## rock-salt rubidium chloride, at a pressure of 3 GPa
MACE-MPA-0 (machine-learned potential) results
volume: 32.2 Å3/atom
experiment: RbCl (Fm-3m) at ambient pressure: volume = 35.60 Å³/atom (diffraction)

## Ga2InAs2Sb (space group P3m1), under biaxial strain of +1% in the (10-10) plane
LDA results
unit cell dimension c: 10.35 Å
mass density: 5.563 g/cm3
mean nearest-neighbor separation: 2.515 Å
minimum first-shell distance around As: 2.436 Å
maximum first-shell bond length around arsenic: 2.635 Å
lattice strain perpendicular to the (10-10) planes: -0.709 %

## Cd3SSe2 (space group R3), +3% equibiaxial strain in (0001), other strain components zero
r²SCAN results
directionally averaged hole effective mass (harmonic mean): 0.285 mₑ
avg. in-plane stress (+ = tension): 3.246 GPa

## Al2PAs (space group R3m), at 2 GPa
HSE06 results
computed smallest valence-to-conduction band gap at the same k-point: 3.014 eV

## MoTaTi2Se8 (space group Pmm2)
GGA-PBEsol results
electronic DOS in a window of about ±0.4 eV centered on the Fermi energy: 0.484 states/eV per atom

## tungsten disulphide (WS2) (space group P6_3/mmc), under biaxial strain of +1.5% in the (0001) plane
PBE+D3(BJ) results
low-frequency dielectric constant: 11.8

## Pt3CoGe2Si2 (space group Pm)
PET-OMat-S (machine-learned potential) results
remark: without LO-TO splitting
highest phonon wavenumber at q = 0 (without LO–TO splitting): 413 cm-1

## ordered Sn0.1Ge0.7Si0.2 (space group R3m), under biaxial strain of -2% in the (0001) plane
optB88-vdW results
electronic DOS in a window of about ±0.2 eV centered on the Fermi energy: 0.068 states/eV per atom

## CdZn4S5 (space group R3m), -1% uniaxial strain along [0001]
Stillinger-Weber (force field) results
volume: 20.7 Å3/atom

## Sn2Si6C7Ge (space group P3m1)
GFN1-xTB (tight binding) results
volume: 12.9 Å3/atom

## ordered NiSi0.25Ge0.75 (space group Pm), at a pressure of 1.5 GPa
GGA-PBE results
electronic DOS in a window of about ±0.2 eV centered on the Fermi energy: 0.315 states/eV per atom

## Cu8Cs3Se6 (space group C2/m)
GGA-PBEsol results
remark: doubtful
electronic DOS in a window of about ±0.4 eV centered on the Fermi energy: 0.235 states/eV per atom

## BiSbSeTe2 (space group R3m), under biaxial strain of +3.6% in the (0001) plane
PBE+D3(BJ) results
lowest q = 0 optical phonon frequency ν_opt (minus sign if imaginary): 43.40 cm-1

## ordered ZnS0.5Se0.5 (space group P3m1), +1.5% uniaxial strain parallel to [11-20]
MACE-MPA-0 (machine-learned potential) results
elastic strain energy: 1.146 meV/atom
applied uniaxial stress (σ > 0 for tension): 1.108 GPa

## ordered Sc0.5In0.5N (space group P3m1), under biaxial strain of +0.75% in the (0001) plane
GGA-PBE results
volume: 15.5 Å3/atom

## GeSi5 (space group C2/m)
LDA results
mean distance between the germanium site and the 4 closest atoms: 2.385 Å